At the DFT-r2SCAN level, Ag2NiAlO4 (P2/m) (remark: the magnetic order is undecided) shows a magnetization M of 0.12 μB/atom.
According to DFT-r2SCAN, MgSi2B12 (C2/m) has a magnetization M of 0.00 μB/atom.
According to r²SCAN+rVV10, indium(III) selenide (In2Se3) (R3m) has an average volume per atom of 27.3 Å^3/atom. In the lab, it shows a volume of 27.25 Å³/atom (diffraction).
At the DFT-r2SCAN level, the (11-20) face of cesium nitrite (CsNO2) (P3_121) shows an E_surf of 0.17 J/m^2.
According to r²SCAN+D4, ZrTe2 (P63mc) has an energy barrier for interlayer sliding of 1.07 meV/Å^2 and an energy barrier for interlayer sliding at the more resistant gap if two exist of 1.07 meV/Å^2.
According to RPBE, the (20-1) face of tantalum pentoxide (Ta2O5) (C2/m) has a RPBE ΔE_ads(*H) of 1.16 eV.
According to DFT-r2SCAN, a neutral missing O atom (VO) in GaAlO3 (R3c) (in the oxygen-rich limit) has a formation enthalpy of 5.92 eV.
At the DFT-r2SCAN level, the (121) face of CdAl2SnAs4 (I-4) shows an E_surf of 0.74 J/m^2.
According to r²SCAN+U, AlTiO3 (Cc) has a ΔHf of -3.22 eV atom⁻¹.
At the r²SCAN+rVV10 level, the (201) face of Zn23SnTe24 (P-4m2) (remark: may be polar) shows an E_surf of 0.49 J/m^2.
At the r²SCAN+rVV10 level, ScNiAl2 (Cmcm) shows an average volume per atom of 15.6 Å^3/atom.
According to r²SCAN+rVV10, the (301) surface of Ni3P (Pnma) (no spin) has an electron work function of 5.03 eV.
According to DFT-HSE06, ZnZrS (P4/nmm) has a ρ of 5.86 g/cm³ and a formation energy with respect to competing phases of 276 meV per atom.
According to r²SCAN+rVV10, NaBiSe2 (Fd-3m) has a hydrogenic acceptor level depth EA − EV of 15.1 meV, an acceptor Bohr radius of 10.3 angstrom and a static dielectric constant for point-charge screening of 44.9.
At the r²SCAN+U level, La16Ni7CrO24F16 (P-1) shows a rigidity modulus of 49 GPa and a Young modulus of 128 GPa.
At the DFT-r2SCAN level, Ag7(SeO4)4 (Pm) shows an average volume per atom of 14.6 Å^3/atom.
At the DFT-r2SCAN level, Hf31RuO64 (P-42m) shows a magnetization M of 0.00 μB/atom.
According to r²SCAN+rVV10, CsLi2Bi (P-3m1) has a ΔHf of -0.55 eV atom⁻¹.
According to DFT-r2SCAN, the (100) face of zinc orthovanadate (Zn3V2O8) (P4_332) (remark: may be polar) has an E_surf of 1.00 J/m^2.
At the r²SCAN+rVV10 level, KTcN2 (Cmce) shows a magnetization M of 0.00 μB/atom.
At the r²SCAN+rVV10 level, Na2Ge2Se5 (Cmcm) shows a B0 of 21 GPa.
According to r²SCAN+rVV10, KSbO2 (C2/c) has a magnetization M of 0.00 μB/atom.
At the r²SCAN+rVV10 level, the (111) surface of LiRhAl2 (Fm-3m) shows an E_surf of 1.55 J/m^2.
At the DFT-r2SCAN level, the (331) face of pyrochlore iridate Y2Ir2O7 shows an E_surf of 1.72 J/m^2.
At the DFT-r2SCAN level, Ti7Ta2O7N2 (Amm2) shows a magnetization M of 0.00 μB/atom.
At the DFT-r2SCAN level, the (011) face of Rb2Ta2WTeO12 (C2/m) (remark: may be polar) shows an E_surf of 1.12 J/m^2.
At the HSEsol level, Mg6Cd6Sn12P23I (P1) shows a calculated band gap Eg of 0.78 eV.
According to DFT-r2SCAN, the (101) face of Cs4ZnSe3 (P2_1/m) has an E_surf of 0.20 J/m^2.
According to DFT-r2SCAN, Ba3ScPt2Zn2O3 (P4/nmm) has an average volume per atom of 20.7 Å^3/atom.
At the DFT-r2SCAN level, Ti4ZnAl11 (P4mm) shows an average volume per atom of 15.5 Å^3/atom.
At the DFT-r2SCAN level, 2H-AuAlO2 shows a rigidity modulus of 78 GPa and a Young modulus of 205 GPa.
According to DFT-r2SCAN, Ga2Al4O9 (P-3c1) has a magnetization M of 0.00 μB/atom.